First-principles data

VO2 (I4/m, no. 87), at 15 GPa | PBE | mean atomic volume 10.7 Å³ per atom; vs measured: VO2 (P21/c) at ambient pressure: volume = 9.84 Å³/atom (diffraction)
1T-GeSe2 (P-3m1, no. 164), on the lattice of SnSe2 | r2SCAN+rVV10 (remark: doubtful: so small a gap may close between the k-points) | calculated energy gap 0.08 eV; vs measured: unstrained GeSe2 (amorphous): optical gap = 2.1 eV (298 K)
PdNiGeSi (Pm, no. 6) | PBEsol | average distance from the Pd site to its 10 nearest neighbors 2.612 Å
In3GaSe2S2 (P3m1, no. 156), +4.5% biaxial strain in the (0001) plane, other dimensions held | HSE06@PBE (remark: doubtful: the step to a band edge, which was taken from another method's bands, may not hold here) | calculated energy gap 0.00 eV
CsVI3 (P63/mmc, no. 194), spins ferromagnetic | r2SCAN | largest atomic spin magnetic moment 2.681 μ_B; vs measured: CsVI3 (CsNiCl3 type, P63/mmc): ordered moment = 1.6 μB (for V, extrapolated to 0 K)
orthorhombic Ni2Ge, -2.25% biaxial strain in the (001) plane, other dimensions held | LDA | near-Fermi-level density of states (DOS, window half-width ≈ 0.4 eV) 0.471 states/eV per atom
Sr2ZrPbO6 (Fm-3m, no. 225) | PBEsol | wavenumber of the lowest-lying optical phonon at the Brillouin zone centre (negative if imaginary) -190.8 cm^-1
SnSiC2 (P63mc, no. 186), -1.5% uniaxial strain along [0001], other dimensions held | WC | calculated lowest direct band-gap energy E_dir 2.424 eV
KInH2Se2 (Pm) | PBE | calculated energy gap 0.00 eV
In3GaAs4 (R3m, no. 160) | r2SCAN+D4 (remark: doubtful: the gap is so narrow that the bands may be crossed or inverted) | calculated lowest direct band-gap energy E_dir 0.022 eV; vs measured: In0.75Ga0.25As (alloy, F-43m): band gap = 0.57 eV (12 K, band-to-band photoluminescence peak)
WTiV2O8 (Pm, no. 6), +5.4% shear strain between [010] and [001] | RPBE | near-Fermi-level density of states (DOS, window half-width ≈ 0.4 eV) 0.369 states/eV per atom | spin polarization near the Fermi level 75.28 % | largest atomic spin magnetic moment 1.553 μ_B
Sb3AlPAs3 (Pm) | PBE | bulk modulus B_0 34 GPa
AgCrSe2 (R-3m) | PET-OMat-S (machine-learned potential) | mean atomic volume 20.2 Å³ per atom; vs measured: AgCrSe2 (R3m): volume = 20.66 Å³/atom (4 K, diffraction)
NbWTi2O8 (Cm, no. 8) | r2SCAN | near-Fermi-level density of states (DOS, window half-width ≈ 0.4 eV) 0.148 states/eV per atom
In3GaN4 (P3m1, no. 156) | vdW-DF-cx (remark: doubtful: it includes the strain energy of another functional's geometry) | energy difference ΔE with respect to the Pm phase 18.01 meV per atom
Ga7N3As3P (R3m, no. 160) | LDA | near-Fermi-level density of states (DOS, window half-width ≈ 0.4 eV) 0.106 states/eV per atom